GFN1-xTB (tight binding) predicts that WMoS2Se2 [Cm] (+2.4% shear strain between [010] and [001]) (remark: doubtful: it relaxed to a cell whose proportions differ from the given one's by over 8%) has an energy relative to the unstrained cell of 2.241 meV/atom and a shear stress of 1.671 GPa.
r2SCAN meta-GGA predicts that Pb3HfZr2Se9 [P3m1] has a volume of 29.9 Å³/atom.
PBE+D2 predicts that Al2AsSb [P3m1] has a calculated smallest direct gap of 0.323 eV.
PBE0@PBE gives GeSi3O8 [Pmmm] a calculated smallest direct gap of 6.739 eV.
DFT (PBE) gives Cu2ScAlO4 [P-3m1] a transverse speed of sound in a polycrystal of 3.416 km/s and an elastic Debye temperature of 502.7 K.
DFT (PBEsol) predicts that GeTiO2Se [Pmm2] (remark: doubtful: the gap is so narrow that the bands may be inverted) has a hole mass (harmonic mean over directions) of 0.115 m_e.
r2SCAN meta-GGA gives ZrTi3Si8 [Pmm2] a density of states within about 0.4 eV of the Fermi level of 0.243 states/eV per atom.
SevenNet-0 (machine-learned potential) predicts that PbTiO2Se [Pmm2] has a lowest optical phonon at the zone centre (negative if imaginary) of -86.10 cm⁻¹.
WC gives a free-standing 2D crystal of GeBiSbTe4 (+2% biaxial strain in its plane) (remark: doubtful: the gap is so narrow that the bands may be inverted) an electron effective mass of 0.09 m_e.
GW (G0W0 from PBE) predicts that GaBP2 [P-4m2] (-1% biaxial strain in the (001) plane) has a calculated smallest direct gap of 1.529 eV.
DFT (PBEsol) predicts that a free-standing 2D crystal of hafnium nitride iodide (HfNI) (-1% biaxial strain in its plane) has a mean distance to the nearest neighbour of 2.436 Å, a height between the outermost atoms of 6.942 Å, a shortest distance from I to its first shell of neighbours of 3.034 Å and a longest distance from I to its first shell of neighbours of 3.634 Å.
DFT (PBEsol) gives La3Sc3Tl2C2 [P-4m2] (-3% biaxial strain in the (001) plane) an energy relative to the unstrained cell of 20.25 meV/atom and a mean in-plane stress, positive in tension of -4.952 GPa.
r2SCAN meta-GGA predicts that Hg2STe [P3m1] has a bulk modulus of 45 GPa.
r2SCAN meta-GGA gives naquite (iron monosilicide) (-0.8% biaxial strain in the (001) plane) a density of 6.595 g/cm³, a mean distance to the nearest neighbour of 2.250 Å, a shortest distance from Si to its first shell of neighbours of 2.250 Å, a longest distance from Si to its first shell of neighbours of 2.730 Å and a strain normal to the (001) plane of 0.527 %. Experimentally, unstrained FeSi (P213) has a density of 6.1 g/cm³ (300 K).
r2SCAN meta-GGA predicts that MgZnO2 [P3m1] has a volume of 9.5 Å³/atom.
r2SCAN+rVV10 predicts that HfZrCN [P3m1] has a density of states within about 0.2 eV of the Fermi level of 0.284 states/eV per atom and a mean Fermi velocity of 5.576 10⁵ m/s.
DFT (PBE) predicts that CaCdZn [Ima2] (-1.5% biaxial strain in the (001) plane) has a longest distance from Cd to its first shell of neighbours of 3.507 Å and a strain normal to the (001) plane of 1.085 %.
r2SCAN+D4 gives BP [P63mc] (at 10 GPa) a calculated smallest direct gap of 2.918 eV. Experimentally, BP (F-43m) has a smallest direct gap of 4.25 eV (film, photo- and electroreflectance).
LAK gives AuInPtSn [F-43m] a density of states within about 0.2 eV of the Fermi level of 0.457 states/eV per atom and a mean Fermi velocity of 9.598 10⁵ m/s.
DFT (PBE) predicts that zinc-blende SiSn (remark: doubtful: it includes the strain energy of another functional's geometry) has an energy relative to the P-3m1 structure of -103.3 meV/atom.
DFT (PBEsol) gives HgMg2SeTe2 [P3m1] a volume of 31.3 Å³/atom.
rev-vdW-DF2 gives PtWSe4 [P2/m] a volume of 21.6 Å³/atom.
DFT-LDA gives rock-salt lead telluride a transverse speed of sound in a polycrystal of 1.860 km/s and an elastic Debye temperature of 193.1 K. Experimentally, PbTe (Fm-3m) has a transverse speed of sound of 1600 m/s (NaCl type) and a Debye temperature of 125 K (cubic, single crystal).
DFT (PBEsol) gives Bi3As5 [R3m] (at 2 GPa) a volume of 25.2 Å³/atom.